First-principles data

Calculations on tetragonal IrTi (under uniaxial strain of -2.4% in the [001] direction) with DFT (r2SCAN) yield a density of states within about 0.2 eV of the Fermi level of 0.897 states/eV per atom, a mean Fermi velocity of 4.345 10⁵ m/s and a uniaxial stress, positive in tension of -5.464 GPa.

Calculations on C7H5AtO2 (P2_1, #4) with rVV10 yield a lowest optical phonon at the zone centre (negative if imaginary) of 26.08 cm⁻¹.

With DFT (LDA), we obtain for In3Pd2PtTi3 (P-62m, #189) a density of states within about 0.2 eV of the Fermi level of 0.875 states/eV per atom and a largest spin moment on one atom of 0.000 μB.

Calculations on Pt2NiTi3 (R3m) with optB86b-vdW yield a density of states within about 0.2 eV of the Fermi level of 1.097 states/eV per atom.

With r2SCAN+rVV10, we obtain for MoS4Se2Sn2 (C2/m, #12) a formation energy of -0.5 eV per atom.

With DFT (r2SCAN), we obtain for Co2CuNbTi (Ama2, #40) a density of states within about 0.4 eV of the Fermi level of 0.773 states/eV per atom.

With vdW-DF3-opt1, we obtain for In7Te (Fm-3m) a volume of 27 Å³ per atom.

With DFT (r2SCAN), we obtain for NiAs-type MgTe (biaxial ε∥ = +4.5%, (0001) plane) a volume of 28 Å³ per atom. In the lab, unstrained MgTe (P63mc) shows a volume of 32.42 Å³/atom (diffraction).

Calculations on Ag2GaGeO6Y (C2, #5) (external pressure of 6 GPa) with DFT-PBEsol yield a volume of 13 Å³ per atom.

Calculations on AlInO3 (R3c, #161) (biaxial ε∥ = -1%, (0001) plane) with optB88-vdW yield an electron effective mass of 0.31 electron masses.

Calculations on Cd2LuO6Sb (C2/m, #12) with DFT (r2SCAN) yield a formation energy of -2.1 eV per atom.

With DFT (LDA), we obtain for L12 Fe3Ga (under uniaxial strain of +0.75% in the [111] direction) a volume of 11 Å³ per atom. When unstrained Fe3Ga (Pm-3m) is measured, the volume is 12.45 Å³/atom (diffraction).

Calculations on Cs2SiF2Br2Cl2 (Fmmm) with hybrid DFT (HSE06) yield a formation energy of -2.1 eV per atom.

Calculations on Ir2RhTe8 (P-1) with DFT-PBEsol yield a density of states within about 0.4 eV of the Fermi level of 0.338 states/eV per atom.

Calculations on Y2Mn2Ga2B (C2/m) (-0.5% biaxial strain in the (100) plane) with PET-OMAD-S (machine-learned potential) yield an energy relative to the unstrained cell of 0.610 meV/atom and a mean in-plane stress, positive in tension of -0.975 GPa.

With DFT (LDA), we obtain for Sr4Zn (I4/mmm, #139) a formation energy of 0.0 eV per atom.

With PBEsol+DMFT, we obtain for Co4FeGa3 (R-3m, #166) (biaxial ε∥ = -3%, (0001) plane) a largest lasting moment of a d shell in the paramagnet of 2.494 μB and a largest instantaneous moment of a d shell of 2.717 μB.

With LMBJ, we obtain for Na2SeS (P63mc) (-0.8% biaxial strain in the (10-10) plane) (remark: doubtful) a hole mass (harmonic mean over directions) of 1.343 m_e.

With HLE17, we obtain for O8Pb3Sb2 (C2/m, #12) a computed band gap of 2.3 eV.

Calculations on ordered W0.25Mo0.75Se2 (P-6m2, #187) (biaxial ε∥ = -1%, (0001) plane) with r2SCAN+D3(BJ) yield an electron effective mass of 0.55 electron masses.

With PET-OMat-S (machine-learned potential), we obtain for HfNiPt2 (I4/mmm, #139) an elastic constant C44 of 104.9 GPa, a Poisson's ratio (Hill average) of 0.319, a longitudinal speed of sound in a polycrystal of 4.384 km/s, a transverse speed of sound in a polycrystal of 2.260 km/s and an elastic Debye temperature of 302.8 K.

With DFT (r2SCAN), we obtain for IrLiMnO6 (P312, #149) (remark: doubtful: the average over energy may be far from the value at the Fermi level itself, and can even change the other way) a spin polarisation near the Fermi level of -49.53 %.

With PET-MAD-S 1.6 (machine-learned potential), we obtain for AsBa4ITe2 (I4/mmm, #139) (with the lattice vectors of Ba4SbTe2I) a bulk modulus of 23 GPa.

Calculations on F6Li2Pb (P321, #150) with DFT-PBEsol yield a bulk modulus of 38 GPa.